Q: What does DFT-r2SCAN give for GaAl4AsSb4 in Imm2?
A: The V/N is 28.1 A^3/atom.

Task: estimate the rev-vdW-DF2 result for SnTe in Pnma (+0.8% biaxial strain in the (100) plane).
Answer: V/N 32.6 A^3/atom
Experiment gives unstrained SnTe (Fm-3m) a volume of 31.11 Å³/atom (diffraction).

Q: What does DFT-PBEsol give for FeAuPdMn in I-4m2, #119?
A: The V/N is 14.1 A^3/atom.

Task: estimate the DFT-r2SCAN result for PbSnZnSe3 in P3m1, #156.
Answer: V/N 32.4 A^3/atom

Q: What does DFT-PBEsol give for Mn2CoPt2Pd3 in Amm2, #38 (P = 10 GPa)?
A: The V/N is 13.2 A^3/atom.

Task: estimate the PET-OMat-S (machine-learned potential) result for Rb3TaSeTe3 in R3m, #160.
Answer: V/N 43.9 A^3/atom

Q: What does r2SCAN-L give for LaPd4Al in Cmmm, #65?
A: The V/N is 18.4 A^3/atom.

Q: What does DFT-r2SCAN give for In5SnBi2AsTe in P1, #1?
A: The V/N is 35.6 A^3/atom.

Q: What does DFT-HSE06 give for cubic perovskite rubidium tantalate?
A: The V/N is 13.1 A^3/atom.
Experiment gives RbTaO3 (C2/m) a volume of 16.53 Å³/atom (diffraction).

Task: estimate the DFT-r2SCAN result for Ta2MnPt9 in P4/mmm, #123.
Answer: V/N 15.5 A^3/atom

Q: What does DFT-PBEsol give for ordered Ga0.5In0.5P0.5As0.5 in Pmm2, #25 (P = 1 GPa)?
A: The V/N is 23.6 A^3/atom.

Q: What does MACE-MPA-0 (machine-learned potential) give for La2CoO4 in Cmce, #64?
A: The V/N is 14.0 A^3/atom.
As measured, La2CoO4 (Cmce) has a volume of 13.50 Å³/atom (diffraction).